{"compound": "BaCdOPo", "space_group": "P63mc", "system": "+1.5% equibiaxial strain in (10-10)", "method": "HSE", "calculated band gap [eV]": 1.36}
{"compound": "NbTiMo2Si4", "space_group": "Pm", "method": "rev-vdW-DF2", "calculated band gap [eV]": 0.00}
{"compound": "ordered W0.5Mo0.5", "space_group": "Cmmm", "system": "with the lattice vectors of TaMo", "method": "HSE", "calculated band gap [eV]": 0.00}
{"compound": "CaGe2Al2", "space_group": "P4/nmm", "method": "r²SCAN", "calculated band gap [eV]": 0.00}
{"compound": "CaZrGeO5", "space_group": "C2/c", "system": "+1.6% equibiaxial strain in (001)", "method": "GGA-PBEsol", "calculated band gap [eV]": 3.66}
{"compound": "Ba2SnPbO6", "space_group": "C2/m", "system": "+2% uniaxial strain along [100]", "method": "DD-r2SCANH", "calculated band gap [eV]": 1.78}
{"compound": "LiIBr2", "space_group": "P63/mmc", "system": "uniaxially strained by +2% along [1-100], zero transverse strain", "method": "r²SCAN", "calculated band gap [eV]": 1.02}
{"compound": "AgH4MoNS4", "space_group": "I-4", "method": "B1WC", "calculated band gap [eV]": 2.26}
{"compound": "AgAl3", "space_group": "Pmmm", "method": "LDA", "calculated band gap [eV]": 0.00}
{"compound": "CdZnGe2SbP3", "space_group": "P1", "system": "at 8 GPa", "method": "HSE", "calculated band gap [eV]": 1.41}
{"compound": "T′-La2CuO4", "method": "GGA-PBEsol", "calculated band gap [eV]": 0.00}
{"compound": "BaIn2Te4", "space_group": "P4/nbm", "method": "GGA-PBEsol", "calculated band gap [eV]": 0.67}
{"compound": "ordered Cd0.4Zn0.6Se", "space_group": "R3m", "system": "with the lattice vectors of Cd2Zn3S5", "method": "r2SCANh", "calculated band gap [eV]": 2.15}
{"compound": "PbCd3Se2S2", "space_group": "C2", "system": "+3% shear strain between [001] and [010]", "method": "B3LYP", "calculated band gap [eV]": 2.60}
{"compound": "LaPtNiSi", "space_group": "R3m", "system": "with the lattice vectors of LaPtNiAl", "method": "r2SCAN+rVV10", "calculated band gap [eV]": 0.00}
{"compound": "SrSnSSe", "space_group": "P4/mmm", "system": "on the lattice of SrPbSSe", "method": "HSE", "calculated band gap [eV]": 0.56}
{"compound": "Ba3SSe2", "space_group": "P-3m1", "system": "with the lattice vectors of Pb3SSe2", "method": "TASK", "calculated band gap [eV]": 2.90}
{"compound": "AsTe2", "space_group": "C2/m", "system": "shear strain of +4.5% between the [001] and [010] directions", "method": "GGA-PBEsol", "calculated band gap [eV]": 0.00}
{"compound": "CdZn3O4", "space_group": "P-43m", "method": "HSE", "calculated band gap [eV]": 1.91, "experimental value": "CdZn3O4 (alloy, P63mc): band gap 2.46 eV (film, near-band-edge luminescence)"}
{"compound": "VWP2", "space_group": "Imm2", "method": "LDA+SOC", "calculated band gap [eV]": 0.00}
{"compound": "Sc3VO4Br4", "space_group": "Fmm2", "system": "at 3 GPa", "method": "DD-RSH-CAM", "calculated band gap [eV]": 4.82}
{"compound": "Fe3PdO", "space_group": "Pm-3m", "system": "on the lattice of Fe3PdN", "method": "PBEsol+DMFT", "calculated band gap [eV]": 0.00}
{"compound": "Sr3SSe2", "space_group": "P-3m1", "system": "-0.5% uniaxial strain along [1-100]", "method": "HSE", "calculated band gap [eV]": 3.11}
{"compound": "Nb2TiMo", "space_group": "Cmm2", "system": "with the lattice vectors of Nb2WMo", "method": "HISS", "calculated band gap [eV]": 0.00}
{"compound": "Zn6SeS5", "space_group": "P31m", "method": "r²SCAN", "calculated band gap [eV]": 2.61}
{"compound": "ordered CaSe0.25Te0.75", "space_group": "Cmmm", "method": "HSE", "calculated band gap [eV]": 2.33}
{"compound": "ordered InP0.5As0.5", "space_group": "R-3m", "method": "AM05", "remark": "doubtful: the gap is so narrow that the bands may be crossed or inverted", "calculated band gap [eV]": 0.11}
{"compound": "LaRhAl4Si2", "space_group": "P4/mmm", "method": "HSE", "calculated band gap [eV]": 0.00}
{"compound": "CdAlSbO", "space_group": "Cm", "method": "GGA-PBEsol", "calculated band gap [eV]": 0.00}
{"compound": "Pb2STe", "space_group": "R-3m", "method": "HSE", "calculated band gap [eV]": 0.87}
{"compound": "ordered Mg0.5Zn0.5S", "space_group": "R3m", "method": "DSH", "calculated band gap [eV]": 4.39}
{"compound": "tetragonal SiS2", "system": "uniaxial strain ε = +2.25% along [110]", "method": "HSE12s", "calculated band gap [eV]": 4.37}